We ran PBEsol on AuPd (space group P-6m2) (remark: without LO-TO splitting) and found that its highest Γ-point phonon frequency is 191 cm^-1. When lead dioxide (space group I4_1/amd) (+1.5% biaxial strain in the (100) plane) is calculated with r2SCAN (remark: without LO-TO splitting), the highest Γ-point phonon frequency is 638 cm^-1. When unstrained PbO2 (P42/mnm) is measured, the highest zone-centre phonon is 653 cm⁻¹ (Raman). We ran HSE06 on AuCuIn4 (space group P4/mmm) (-0.5% biaxial strain in the (110) plane) (remark: without LO-TO splitting) and found that its highest Γ-point phonon frequency is 164 cm^-1. When KNa2Hg3SbP (space group R3m) (on the lattice of KNa2Au3SbP) is calculated with PET-OMAD-S (machine-learned potential) (remark: without LO-TO splitting), the highest Γ-point phonon frequency is 268 cm^-1. We ran r²SCAN+D3(BJ) on Ba2InO3Br (space group P4/nmm) (-1% biaxial strain in the (001) plane) (remark: without LO-TO splitting) and found that its highest Γ-point phonon frequency is 577 cm^-1. We ran PBEsol on CaMgSi2Al (space group I-4m2) (remark: without LO-TO splitting) and found that its highest Γ-point phonon frequency is 371 cm^-1. When PbSi2CGe2 (space group Imm2) is calculated with optB88-vdW (remark: without LO-TO splitting), the highest Γ-point phonon frequency is 898 cm^-1. We ran GFN1-xTB (tight binding) on niobium (space group Fddd) (+1.5% biaxial strain in the (010) plane) (remark: without LO-TO splitting) and found that its highest Γ-point phonon frequency is 136 cm^-1. We ran r2SCAN on TaNiCu2 (space group P4mm) (remark: without LO-TO splitting) and found that its highest Γ-point phonon frequency is 251 cm^-1. When MgLiTe2 (space group Amm2) is calculated with PET-MAD-S 1.6 (machine-learned potential) (remark: without LO-TO splitting), the highest Γ-point phonon frequency is 272 cm^-1. We ran PBEsol on In2B3P5 (space group Imm2) (remark: without LO-TO splitting) and found that its highest Γ-point phonon frequency is 741 cm^-1. When Cu2InGaS4 (space group I-4) is calculated with PET-OMAD-S (machine-learned potential) (remark: without LO-TO splitting), the highest Γ-point phonon frequency is 334 cm^-1. We ran HSE06 on PbZn3Se2Te2 (space group Cm) (on the lattice of CdZn3Se2Te2) (remark: without LO-TO splitting) and found that its highest Γ-point phonon frequency is 226 cm^-1. We ran PBEsol on Ag2ScBO4 (space group I-4) (remark: without LO-TO splitting) and found that its highest Γ-point phonon frequency is 848 cm^-1. We ran PET-OMat-S (machine-learned potential) on AgCu2Sn2 (space group P-6m2) (remark: without LO-TO splitting) and found that its highest Γ-point phonon frequency is 192 cm^-1. When γ-molybdenum monocarbide (+2% biaxial strain in the (0001) plane, other dimensions held) is calculated with HSE03 (remark: without LO-TO splitting), the highest Γ-point phonon frequency is 585 cm^-1. When CaAlAsO (space group P63mc) is calculated with SOGGA11 (remark: without LO-TO splitting), the highest Γ-point phonon frequency is 783 cm^-1. We ran PBEsol on SrMgZrPt2 (space group I-4m2) (remark: without LO-TO splitting) and found that its highest Γ-point phonon frequency is 299 cm^-1. We ran HSE06 on MgTi2B6 (space group P6/mmm) (remark: without LO-TO splitting) and found that its highest Γ-point phonon frequency is 947 cm^-1. We ran r²SCAN+D3(BJ) on Au3SF2 (space group Immm) (remark: without LO-TO splitting) and found that its highest Γ-point phonon frequency is 344 cm^-1. When TiRu2CN2 (space group P-3m1) is calculated with PET-OMAD-S (machine-learned potential) (remark: without LO-TO splitting), the highest Γ-point phonon frequency is 525 cm^-1. When PtRuCuAl (space group P4_2/mmc) is calculated with HSE06 (remark: doubtful; without LO-TO splitting), the highest Γ-point phonon frequency is 370 cm^-1. When Hf2GaN (space group P6_3/mmc) is calculated with PBEsol (remark: without LO-TO splitting), the highest Γ-point phonon frequency is 549 cm^-1. We ran HSE06 on FeIn2Si (space group P6_3/mmc) (remark: doubtful: it relaxed to a cell whose proportions differ from the given one's by over 8%; without LO-TO splitting) and found that its highest Γ-point phonon frequency is 303 cm^-1.